PBE+D4 predicts that In$_{2}$BAlN$_{4}$ in No. 82 (-2% biaxial strain parallel to (001)) has an energy difference ΔE with respect to the unstrained lattice of 7.140 meV/atom and a ⟨σ$_{∥}$⟩ (tension positive) of -5.241 GPa.
DFT (PBE) predicts that Hf$_{3}$Ta$_{3}$BC$_{5}$ in No. 8 (+1.6% biaxial strain parallel to (001)) has a calculated band gap E$_{g}$ of 0.00 eV.
DFT (r2SCAN) gives ZrNbCN in No. 123 ((001) biaxial strain, ε$_{∥}$ = +3.6%, ε$_{⊥}$ = 0) a DOS within ~0.2 eV of E$_{F}$ of 0.371 states/eV per atom and a Fermi-surface average of v$_{F}$ of 7.822 10⁵ m/s.
DFT (PBEsol) gives chromium nitride (CrN) in No. 139 (-1% biaxial strain parallel to (001)) a maximum local spin moment of 2.079 Bohr magnetons, an energy difference ΔE with respect to the unstrained lattice of 4.018 meV/atom and a ⟨σ$_{∥}$⟩ (tension positive) of -7.348 GPa. When unstrained CrN (orthorhombic, Pnma) is measured, the ordered moment is 2.4 μB (for Cr).
rSCAN predicts that Sc2O2S in P63/mmc (+1% uniaxial strain along [1-100]) has a hole effective mass m$_{h}$* harmonically averaged over directions of 0.848 m0.
DFT (PBE) gives PbGe$_{2}$Te$_{3}$ in No. 164 (+1% biaxial strain parallel to (0001)) an energy difference ΔE with respect to the unstrained lattice of 1.305 meV/atom and a ⟨σ$_{∥}$⟩ (tension positive) of 0.735 GPa.
PET-OMat-S (machine-learned potential) predicts that Ga$_{5}$AlP$_{6}$ (gallium aluminum phosphide) in No. 21 has a V/N of 20.9 A^3/atom.
HSE06@PBE predicts that Na$_{2}$H$_{2}$OTe in No. 6 has a calculated lowest direct band-gap energy E$_{dir}$ of 2.513 eV.
DFT (PBE) predicts that CuFe$_{5}$Se$_{6}$ (copper iron selenide) in No. 164 has a magnetic moment per atom of 0.39 Bohr magnetons per atom.
DFT (PBE) predicts that TiNb3Al2C2 in P-3m1 (-2% biaxial strain in the (0001) plane) has a cell length a of 3.033 Å, a lattice parameter c of 28.25 Å, a density of 5.972 g cm⁻³, a mean nearest-neighbour (NN) spacing of 2.326 Å, a minimum first-shell distance around Ti of 2.096 Å and a distance from titanium to the furthest atom in its first coordination sphere of 2.096 Å.
DFT (PBE) predicts that BaAg$_{2}$ZrTe$_{4}$ (barium silver zirconium telluride) in No. 35 (at 4 GPa) has a V/N of 30.8 A^3/atom.
HSE06@PBE predicts that anti-CdCl2-type Cs2O in R-3m (at 6 GPa) has a calculated lowest direct band-gap energy E$_{dir}$ of 3.944 eV. As measured, Cs2O (R-3m) at ambient pressure has a smallest direct gap of 2.2 eV (powder, 4.2 K, optical absorption).
r²SCAN+D4 gives Mg$_{2}$ZnO$_{3}$ (magnesium zinc oxide) in No. 164 (+1.6% axial strain along [0001] at fixed cross-section) (remark: without LO-TO splitting) a highest phonon wavenumber at q = 0 (without LO–TO splitting) of 630 cm⁻¹.
DFT (PBE) gives pyrargyrite (silver thioantimonite) in No. 161 (at 2 GPa) a calculated lowest direct band-gap energy E$_{dir}$ of 1.222 eV.
revPBE predicts that Ga$_{2}$AlAs$_{3}$ (gallium aluminum arsenide) in No. 44 has a calculated band gap E$_{g}$ of 1.07 eV.
DFT (PBEsol) predicts that tetragonal hafnium oxide (+1% biaxial strain parallel to (110)) (remark: without LO-TO splitting) has a highest phonon wavenumber at q = 0 (without LO–TO splitting) of 668 cm⁻¹. When unstrained HfO2 (P21/c) is measured, the highest zone-centre phonon is 773 cm⁻¹ (Raman scattering).
DFT (PBEsol) predicts that Cd$_{3}$Hg$_{4}$S$_{4}$Se$_{3}$ in No. 160 has a heat of formation of -0.35 eV per atom.
DFT (PBEsol) gives BaMnWSiO$_{6}$ in No. 216 a magnetic moment per atom of 0.38 Bohr magnetons per atom.
DFT (PBE) gives NaFeMnO4 in Imma (+1.5% uniaxial strain along [001], other dimensions held) a magnetic moment per atom of 0.26 Bohr magnetons per atom.
PET-MAD-S 1.6 (machine-learned potential) predicts that CuGaTe2 in P4/mmm has a heat of formation of -0.08 eV per atom. As measured, CuGaTe2 (I-42d) has a formation enthalpy of -168.2 kJ/mol.
PBE0@PBE predicts that Al12Sb3PAs8 in Cm (+0.5% biaxial strain in the (001) plane) has a calculated band gap E$_{g}$ of 2.64 eV.
GLLB-SC gives an ultrathin sheet of Re$_{2}$Se$_{3}$S (remark: doubtful) an average electron effective mass of 1.24 m0.
DFT (PBE) predicts that Sn$_{3}$GeTe$_{4}$ in No. 160 (-2.4% biaxial strain parallel to (10$\bar{1}$0)) has a calculated band gap E$_{g}$ of 0.00 eV.
Stillinger-Weber (force field) predicts that HgZn$_{2}$S$_{3}$ (mercury zinc sulfide) in No. 186 has a V/N of 21.5 A^3/atom.
DFT (LDA) predicts that c-boron nitride has a heat of formation of -1.57 eV per atom. In experiments on it, the formation enthalpy is -266.1 kJ/mol, or -1.379 eV/atom (cubic (c-BN), 298 K).
WC predicts that TaNb$_{4}$VN$_{6}$ (tantalum niobium vanadium nitride) in No. 123 (at 10 GPa) has a magnetic moment per atom of 0.07 Bohr magnetons per atom.
MACE-MPA-0 (machine-learned potential) gives TiVSi$_{4}$ (titanium vanadium silicide) in No. 22 (at 3 GPa) a V/N of 13.0 A^3/atom.
WC predicts that cubic perovskite calcium stannate in No. 221 has a calculated band gap E$_{g}$ of 1.28 eV. Experimentally, CaSnO3 (Pnma) has a band gap of 4.4 eV (powder, diffuse reflectance).
DFT (PBEsol) gives rhombohedral Al4C3 in R-3m (+4.5% biaxial strain in the (0001) plane, other dimensions held) a hole effective mass m$_{h}$* harmonically averaged over directions of 0.623 m0.
DFT (PBEsol) predicts that ZrTi6N7 in C2/m (-0.8% biaxial strain in the (001) plane) has a V/N of 9.6 A^3/atom.
PET-MAD-S 1.6 (machine-learned potential) predicts that HfWO$_{5}$ (hafnium tungsten oxide) in No. 7 has a lowest optical-branch frequency at the BZ center (negative for an imaginary mode) of 29.64 cm⁻¹.
DFT (PBE) gives CdZnSe$_{2}$ (cadmium zinc selenide) in No. 26 a V/N of 26.6 A^3/atom.